Calculated properties

Within DFT-PBE, the orthorhombic SnSi2CGe2 (100) surface (Imm2) (film thickness 3.8 Å) is found to have an electron affinity χ of 4.07 eV. the magnesium oxide (001) surface (film thickness 6.4 Å) was studied in PBE+D3, where its electron affinity χ equals 1.72 eV. In the lab, MgO (Fm-3m) shows an electron affinity of 1 eV. the β-germanium nitride (0001) surface (P6_3/m) (film thickness 4.6 Å) was studied in DFT (LDA), where its electron affinity χ equals 5.84 eV. Within DFT (LDA), a 2D slab of orthorhombic germanium monosulfide (1 monolayer) is found to have an electron affinity χ of 3.52 eV. As measured, GeS (Pnma) has an electron affinity of 4.11 eV (photoemission ionisation energy minus band gap). Within DFT-PBEsol, the anatase hafnium oxide (001) surface (film thickness 13.2 Å) is found to have an electron affinity χ of 2.50 eV. Measurements on HfO2 (phase not stated) find an electron affinity of 2.5 eV. Within DFT-PBEsol, the (11-20) surface of CdHgSSe (R3m) (4.2 Å film) is found to have an electron affinity χ of 4.05 eV. A 2D slab of tetragonal SrBiS2F (P4/nmm) (2-layer-thick film) was studied in rev-vdW-DF2 (remark: doubtful: the k-points may have missed a band edge, or a crossing of bands), where its electron affinity χ equals 4.74 eV. Within PBE0@PBE, a 2D slab of monoclinic hafnium trisulfide (P2_1/m) (3-layer-thick film) is found to have an electron affinity χ of 4.09 eV. the trigonal SiGe (11-20) surface (P3m1) (H-terminated 5.9 Å slab) was studied in HSE06@PBE, where its electron affinity χ equals 3.03 eV. Within r2SCAN+D3(BJ), a 2D slab of 4H-tin diselenide (1 monolayer) is found to have an electron affinity χ of 5.24 eV. Measurements on SnSe2 (P-3m1) find an electron affinity of 5.18 eV (n-type). the trigonal Mg2Cd2Se3Te (11-20) surface (P3m1) (film thickness 8.8 Å) was studied in RPBE, where its electron affinity χ equals 3.65 eV. Within DFT (LDA), a 2D slab of thallium(I) oxide is found to have an electron affinity χ of 4.10 eV.